Calculated properties

Q: What does HSE06 give for Ge substituting for O (next to 4 Ca) in Ca2Ta2O7 [Fd-3m] (1 in 28)?
A: The lattice constant a is 10.56 Å, the mean distance from the doped site to its 4 nearest neighbours is 2.650 Å and the change in volume per atom is 3.846 %.

Task: estimate the WC result for a tetragonal Al<sub>2</sub>Pt<sub>2</sub>Ba(101) slab [I4/mmm, #139] (d<sub>slab</sub> = 8.0 Å) (remark: doubtful: it includes the strain energy of another functional's geometry).
Answer: surface energy 1.23 J/m2

Task: estimate the BEEF-vdW result for a neutral magnesium vacancy defect (Vac<sub>Mg</sub>) in tetragonal Ag<sub>4</sub>Y<sub>3</sub>Mg [P4/mmm, #123] (relative to the pure elements, supercell of 32 atoms) (remark: doubtful: it includes the strain energy of another functional's geometry).
Answer: formation energy 1.60 eV

Task: estimate the HSE06 result for an orthorhombic SnPb<sub>2</sub>Se<sub>3</sub>(100) slab [Cmmm, #65] (d<sub>slab</sub> = 9.1 Å).
Answer: theoretical band gap 0.82 eV
As measured, SnPb2Se3 (alloy, Fm-3m) has a band gap of 0.1 eV (film, doped, 2 K, infrared Landau-level magneto-spectroscopy).

Q: What does PBEsol give for zirconium on the tin site (Zr<sub>Sn</sub>) in hexagonal SnCu<sub>3</sub> [P6<sub>3</sub>/mmc, #194] (1 out of 6)?
A: The density of states within about 0.4 eV of the Fermi level is 0.325 states/eV per atom.

Q: What does PBEsol give for a tetragonal GaAu<sub>5</sub>Sr(100) slab [I-4m2, #119] (d<sub>slab</sub> = 10.7 Å)?
A: The surface energy is 0.97 J/m2.

Q: What does HSE06 give for a tetragonal GaAg<sub>2</sub>SrGe(100) slab [I4mm, #107] (d<sub>slab</sub> = 4.5 Å)?
A: The theoretical band gap is 0.00 eV.

Task: estimate the HSE06+D3(BJ) result for monoclinic SnW<sub>2</sub>TaS<sub>8</sub> [Cm, #8].
Answer: density of states within about 0.4 eV of the Fermi level 0.193 states/eV per atom

Task: estimate the r²SCAN+rVV10 result for a neutral Sr interstitial in NaSrCuF6 [P312] (27-atom cell).
Answer: theoretical widest gap near the Fermi level 2.826 eV and theoretical gap between filled and empty levels 0.365 eV

Q: What does r²SCAN give for Mg2AuIn [P4/mmm] (remark: doubtful: the k-mesh, or the interpolation on it, may be too coarse)?
A: The lattice constant a is 3.259 Å and the lattice constant c is 7.591 Å.

Task: estimate the optPBE-vdW result for the (10-10) surface of Sc4AgIn2Ga [R-3m] (4.2 Å film) (remark: doubtful: it includes the strain energy of another functional's geometry).
Answer: surface energy 1.22 J/m2

Task: estimate the PBEsol result for a two-dimensional crystal of Ge<sub>2</sub>S<sub>3</sub>Te.
Answer: formation energy -0.18 eV/atom

Task: estimate the LDA result for a clinopyroxene FeNaGe<sub>2</sub>O<sub>6</sub>(110) slab (d<sub>slab</sub> = 13.1 Å) (remark: not the ground state).
Answer: net magnetic moment 0.50 μB/atom

Q: What does optPBE-vdW give for selenium on the sulfur site (Se<sub>S</sub>) (site 1 of 4) in triclinic SnWS<sub>2</sub>Te<sub>2</sub> [P1, #1] (1 out of 8)?
A: The substitution energy is 0.42 eV.

Task: estimate the LDA result for rhenium on the manganese site (Re<sub>Mn</sub>) in orthorhombic MnRbO<sub>4</sub> [Pnma, #62] (1 out of 4) (remark: doubtful: it includes the strain energy of another functional's geometry).
Answer: substitution energy -1.73 eV

Q: What does PET-MAD-S 1.6 (machine-learned potential) give for monoclinic Ga<sub>4</sub>Au<sub>2</sub>Sc<sub>3</sub> [C2/m, #12] (remark: without LO-TO splitting)?
A: The highest zone-center phonon frequency is 237 cm-1.

Task: estimate the r²SCAN result for a rhombohedral Zn<sub>2</sub>CdMg<sub>2</sub>Se<sub>5</sub>(11-20) slab [R3m, #160] (d<sub>slab</sub> = 4.1 Å).
Answer: ionization energy 6.01 eV

Q: What does HSEsol give for a cubic Ir<sub>6</sub>Zr<sub>2</sub>B(111) slab [Fm-3m, #225] (d<sub>slab</sub> = 9.3 Å)?
A: The work function is 5.45 eV.

Q: What does r²SCAN+rVV10 give for the (110) surface of V4MoMn5 [P4/mmm] (6.0 Å film) (remark: doubtful)?
A: The density of states within about 0.2 eV of the Fermi level is 0.896 states/eV per atom, the spin polarisation near the Fermi level is -11.63 % and the largest spin moment on one atom is 3.222 μB.

Q: What does r²SCAN give for tetragonal Sc<sub>4</sub>CSe<sub>3</sub> [I4/mmm, #139]?
A: The theoretical band gap is 0.00 eV.

Q: What does r²SCAN give for silver on the gold site (Ag<sub>Au</sub>) in trigonal Au<sub>2</sub>Pt<sub>3</sub> [P-3m1, #164] (1 out of 14)?
A: The substitution energy is -0.30 eV.

Task: estimate the MACE-MPA-0 (machine-learned potential) result for an orthorhombic MoPAs(010) slab [Cmc2<sub>1</sub>, #36] (d<sub>slab</sub> = 11.5 Å).
Answer: surface energy 0.80 J/m2

Q: What does r²SCAN give for the (11-20) surface of MgSc2Pd4Sn [R-3m] (9.1 Å film)?
A: The density of states within about 0.2 eV of the Fermi level is 0.469 states/eV per atom.

Task: estimate the PBEsol result for tetragonal Co<sub>4</sub>ScSb<sub>2</sub> [P4<sub>2</sub>/mnm, #136].
Answer: bulk modulus 143 GPa

Q: What does rev-vdW-DF2 give for the (110) surface of ZrAg2In [Fm-3m] (9.5 Å film)?
A: The work function is 4.67 eV.

Q: What does HSE06 give for an orthorhombic Zn<sub>2</sub>Cd<sub>3</sub>SeTe<sub>4</sub>(010) slab [Imm2, #44] (d<sub>slab</sub> = 4.4 Å)?
A: The electron affinity is 3.38 eV.

Q: What does PBEsol give for Br substituting for S (next to 1 Ag, 2 Y and 1 Zr) in YAgZrS4 [Imma] (1 in 16)?
A: The substitution energy is -0.06 eV.

Q: What does MS0 give for a neutral strontium vacancy defect (Vac<sub>Sr</sub>) in tetragonal ZnAuSrSi<sub>2</sub> [I-4m2, #119] (relative to the pure elements, supercell of 25 atoms) (remark: doubtful: it includes the strain energy of another functional's geometry)?
A: The formation energy is 3.38 eV.

Q: What does optB88-vdW give for magnesium on the lead site (Mg<sub>Pb</sub>) in beta-PbO<sub>2</sub> (with 25% magnesium)?
A: The net spin moment of the cell is 2 μB and the largest spin moment on one atom is 0.294 μB.

Q: What does r²SCAN give for tetragonal Pd<sub>3</sub>Pt<sub>4</sub>Mn [I4/mmm, #139]?
A: The density of states within about 0.4 eV of the Fermi level is 1.021 states/eV per atom, the spin polarisation near the Fermi level is 0.92 % and the largest spin moment on one atom is 4.166 μB.

Task: estimate the HSE06 result for tetragonal Al<sub>4</sub>CuTi<sub>5</sub> [P4/mmm, #123].
Answer: density of states within about 0.2 eV of the Fermi level 0.550 states/eV per atom

Task: estimate the r²SCAN result for a monoclinic NiGeP<sub>3</sub>(010) slab [Cc, #9] (d<sub>slab</sub> = 15.8 Å).
Answer: surface energy 0.81 J/m2